DFT results

crystal  space group  system  expt.  functional  remark  result
GaAlO3  Cm  +1.6% uniaxial strain along [001]  -  PET-OMat-S+D3(BJ) (machine-learned potential)  -  volume per atom 10.2 Å³ per atom
ordered CsSnCl1.5Br1.5  P4mm  -  CsSnCl1.5Br1.5 (alloy, Pm-3m): band gap = 2.26 eV (diffuse reflectance)  GGA-PBE  -  theoretical minimum vertical band gap 0.757 eV
MnFeP2  Cc  -  -  GGA-PBEsol  -  volume per atom 11.2 Å³ per atom
NaBr2F  P4/mmm  at 1 GPa  -  GGA-PBE  -  volume per atom 23.9 Å³ per atom
B2NP  P-6m2  -  -  r²SCAN+rVV10  -  enthalpy of formation 0.09 eV per atom
zinc-blende GaN  -  +1.2% biaxial strain in the (001) plane  unstrained GaN (zincblende, F-43m): static permittivity = 9.3  GGA-PBEsol  -  ε_s 10.7
Si3GeSn2  Imm2  +1.6% uniaxial strain along [001], other dimensions held  -  GFN1-xTB (tight binding)  -  E(ε) − E(0) 2.091 meV per atom; uniaxial stress σ (positive in tension) 1.496 GPa
AgLiTaNbO6  R3  on the lattice of NaLiTaNbO6  -  GGA-PBE  -  theoretical minimum vertical band gap 2.625 eV
3C-SiC  F-43m  -  formation enthalpy = -65.3 kJ/mol (β, cubic, 298 K)  DFT-LDA  doubtful: it includes the strain energy of another functional's geometry  enthalpy of formation -0.25 eV per atom
HfMo5N6  P-31m  -  -  MACE-MPA-0 (machine-learned potential)  -  lowest zone-center optical phonon frequency (negative if imaginary) 81.82 cm⁻¹
VMoS2Se2  P3m1  +1.5% biaxial strain in the (0001) plane  -  PBE+D3(BJ)  doubtful: the average over energy may be far from the value at the Fermi level itself, and can even change the other way  near-Fermi-level density of states (DOS, window half-width ≈ 0.2 eV) 0.292 states/eV per atom
Hf3NbN4  Pm-3m  -  -  GGA-PBE  -  enthalpy of formation -1.57 eV per atom
Cu3AsSe3  R3c  -  -  r²SCAN  -  m_e* 0.35 m_e
KAlTe2  I4/mcm  +2% biaxial strain in the (001) plane, other dimensions held  -  GGA-PBEsol  -  ε_s 10.1
hexagonal InGaO3  -  -1.5% uniaxial strain along [0001]  unstrained InGaO3 (β-Ga2O3 type, C2/m): band gap = 3.3 eV (approximate)  GGA-PBEsol  -  theoretical minimum vertical band gap 1.795 eV
alpha-Si3N4  -  +1.6% uniaxial strain along [0001]  unstrained Si3N4 (α, P31c): a = 7.758, c = 5.623 Å (single crystal), density = 3.2 g/cm³ (ceramic, hot pressed)  GGA-PBEsol  -  unit cell dimension a 7.745 angstrom; unit cell dimension c 5.725 angstrom; crystal density 3.133 g/cm3; ⟨d_NN⟩ 1.737 angstrom; minimum first-shell coordination distance d_min of N 1.733 angstrom; d_max from N to its first coordination shell 1.762 angstrom